monoclinic Zn6Cd2Mg [C2/m, monoclinic] by MS-B86bl -> electronic density of states near the Fermi level (within about 0.2 eV) 0.243 states/eV per atom
MgPbSSe [R3m] by HSE06@PBE -> computed E_gap 1.22 eV
InGaAl2O6 [Cm] by DFT-r2SCAN -> average volume per atom 10.4 Å³ per atom
rhombohedral VSrF6 [R-3m, rhombohedral], magnetic moments reversed on every other (0001) plane by DFT-PBEsol -> maximum spin magnetic moment on a single atom 0.919 μB, energy difference E − EFM (reference initialized as FM) 14.93 meV per V atom
A15 RhCr3 [Pm-3n, cubic], (001) plane strained biaxially by +1%, remaining dimensions unchanged by DFT-r2SCAN -> mean NN distance 2.370 Å, minimum distance from Rh to its nearest neighbors 2.577 Å, longest Rh bond length in the first coordination shell 2.590 Å
α-CdP2, 4 GPa by Hartree-Fock -> computed Eg (direct) 8.082 eV; vs experiment: CdP2 (P43212) at ambient pressure: band gap 2.02 eV (single crystal, 293 K)
C31H19N3 [Cc], -0.5% biaxial strain in the (001) plane by PET-OMAD-S+D3(BJ) (machine-learned potential) -> average volume per atom 9.6 Å³ per atom; vs experiment: unstrained C31H19N3 (Cc): volume 10.31 Å³/atom (102 K, diffraction)
tetragonal SnInSb [I4mm, tetragonal] by SCAN+rVV10 -> average volume per atom 26.8 Å³ per atom
monoclinic Bi4Sb3Se [Pm, monoclinic] by DFT-HSE06 (remark: doubtful: it relaxed to a cell whose proportions differ from the given one's by over 8%; without LO-TO splitting) -> highest-frequency Γ mode without LO–TO splitting 144 cm-1
cubic WS3 [Pm-3m, cubic], +0.5% uniaxial strain parallel to [111] by TM -> computed E_gap 0.00 eV
tetragonal In3MgBa [I-4m2, tetragonal], 1 GPa by DFT-HSE06 -> electronic density of states near the Fermi level (within about 0.2 eV) 0.255 states/eV per atom
orthorhombic Al2Ga2AsSb3 [Fmm2, orthorhombic] by BEEF-vdW -> average volume per atom 28.8 Å³ per atom
hexagonal Y2Mg2O5 [P63/mmc, hexagonal], in the Mg2Sc2O5 lattice by vdW-DF2 (remark: doubtful) -> directionally averaged hole effective mass (harmonic mean) 1.941 m₀
cubic Cd3BeS4 [P-43m, cubic] by DFT-HSE06 -> computed E_gap 2.78 eV
USbAsO6, free-standing 2D crystal, biaxial in-plane strain ε = +3% by DFT-HSE06 (remark: doubtful) -> ionization potential 7.04 eV
tetragonal Eu4Sb2O [I4/mmm, tetragonal], ε_biax = +2.4% in the (001) plane by DFT-PBEsol -> strain component in the direction normal to (001) -1.365 %
MoIrAu [P21/m] by MACE-MPA-0 (machine-learned potential) -> enthalpy of formation 0.08 eV atom⁻¹
orthorhombic IrTa [Pnma, orthorhombic] by PET-OMat-S (machine-learned potential) -> average volume per atom 16.4 Å³ per atom; vs experiment: IrTa (Pmma): volume 15.47 Å³/atom (diffraction)
tetragonal SnAl4SiTe2 [I-4, tetragonal], in the Al4SnSiSe2 lattice by DFT-HSE06 -> mean NN distance 2.447 Å, mean bond length between the Te site and its 4 nearest neighbours 2.635 Å
cubic Mn2W [Fd-3m, cubic] by DFT-PBEsol (remark: without LO-TO splitting) -> highest-frequency Γ mode without LO–TO splitting 330 cm-1
trigonal Al2Nb4BC [P312, trigonal] by MACE-MPA-0 (machine-learned potential) -> bulk modulus 149 GPa
Na2NiCl5 [I4mm] by DFT (LDA) (remark: doubtful: it relaxed to a cell whose proportions differ from the given one's by over 8%) -> net magnetization 0.12 μ_B/atom
monoclinic AlGa2InSb4 [C2, monoclinic] by DFT-r2SCAN -> onset of the high-absorption region (α ≥ 10/μm) 1.740 eV, optical reflectivity at a wavelength of 589 nm 43.42 %, refractive index n (λ = 589 nm) 4.392, extinction coefficient k at 589 nm 1.405, refractive index n (λ = 193 nm) 0.767, extinction coefficient k at 193 nm 2.249
triclinic Si4CSn2Ge [P1, triclinic], Cm-ordered, unlike-pair fraction 33% by HISS -> electronic density of states near the Fermi level (within about 0.4 eV) 0.168 states/eV per atom